Crystal & Space group & Case & Theory & Remark & Result & observed \\
\hline
AsSe2S3F & P1 & - & rVV10 & - & V/N 24.1 A^3/atom & - \\
trigonal YAlSe$_3$ & P3m1 & - & LDA & - & ΔE$_f$ -1.31 eV per atom & - \\
L10 NiFe & P4/mmm & +1.5% [100] uniaxial strain & PBEsol & without LO-TO splitting & maximum zone-center phonon frequency (no LO-TO splitting) 301 cm^-1 & - \\
tetragonal Zr$_3$GeO$_8$ & I$\bar{4}$2m & (110) in-plane biaxial strain of -2% & PBEsol & - & V/N 10.6 A^3/atom & unstrained Zr3GeO8 (I-42m): volume 10.91 Å³/atom (diffraction) \\
tetragonal magnesium boron nitride (Mg$_3$BN$_3$) & P4/mmm & - & PBEsol & - & G$_{Hill}$ 53.26 GPa; polycrystalline Young's modulus (Hill) 139.1 GPa; second-order elastic constant C$_{11}$ 278.6 GPa; second-order elastic constant C$_{12}$ 22.27 GPa; second-order elastic constant C$_{13}$ 51.81 GPa & - \\
orthorhombic SrAgGa$_3$ & Fmm2 & - & MACE-MPA-0 (machine-learned potential) & - & V/N 22.1 A^3/atom & - \\
trigonal Nb$_2$SnSe$_6$ & P$\bar{3}$m1 & - & r2SCAN+D3(BJ) & - & lowest Γ-point phonon frequency excluding acoustic modes (imaginary reported as negative) 21.46 cm^-1 & - \\
L12 TiCo$_3$ & Pm$\bar{3}$m & (110) in-plane biaxial strain of -2.4% & LDA & - & maximum local spin moment 0.189 μB & - \\